crystal; space group; system; experiment; theory; remark; result
ZrS₂; #194; -; -; PBE+D3(BJ); doubtful; density of states within about 0.2 eV of the Fermi level 0.167 states/eV per atom
SrPbAsBr; Pmm2; -; -; PBE+D3(BJ); doubtful; mean electron effective mass 0.74 electron masses
Ta2O5; Pbam; -; Ta2O5 (phase not stated): density = 8.2 g/cm³ (given as specific gravity); DFT (LDA); -; "lattice constant a 5.638 Å; lattice constant b 11.71 Å; lattice constant c 3.533 Å; density 6.291 g/cm³; mean distance to the nearest neighbour 1.857 Å; shortest distance from Ta to its first shell of neighbours 1.816 Å"
LuCr₄Al₈; #139; at 4 GPa; -; DFT-PBEsol; -; "lattice constant a 8.697 Å; lattice constant c 4.955 Å; density 5.306 g/cm³; mean distance to the nearest neighbour 2.564 Å; mean distance from the Cr site to its 10 nearest neighbours 2.546 Å"
hcp Tm; #194; -3% biaxial strain in the (0001) plane; unstrained Tm (P63/mmc): saturation moment per atom = 7.14 μB (low-temperature saturation magnetization); DFT (LDA); -; net magnetic moment 1.14 μB per atom
K₄PtNiH₄; #123; -; -; DFT-PBEsol; -; lowest optical phonon at the zone centre (negative if imaginary) 34.14 cm⁻¹
Ta3B2Si; P-3m1; -; -; DFT (LDA); -; formation energy -0.49 eV per atom
PbAl₂ZrO₆; #155; -; -; DFT-r2SCAN; -; "density 7.122 g/cm³; mean distance to the nearest neighbour 1.972 Å; lattice constant a 5.296 Å; lattice constant c 12.91 Å; mean distance from the Pb site to its 12 nearest neighbours 2.675 Å"
VNbO₄; #119; spins alternating (001) planes; -; DFT-PBE; -; net magnetic moment 0.00 μB per atom
CrBr₂; #12; -; a = 7.114, b = 3.649, c = 6.217 Å (on the paper's own axes), density = 4.236 g/cm³ (monoclinic, 298 K); rVV10; not the ground state; "lattice constant a 7.271 Å; lattice constant b 3.669 Å; lattice constant c 6.127 Å; density 4.322 g/cm³; mean distance to the nearest neighbour 2.556 Å; β of the conventional cell 95.27 °"
Ag₂CO₃; #194; on the lattice of Na2CO3; -; DFT-r2SCAN; -; mean electron effective mass 0.46 electron masses
Cu2CdGeO4; P-3m1; -; -; DFT-r2SCAN; doubtful: it includes the strain energy of another functional's geometry; formation energy -0.77 eV per atom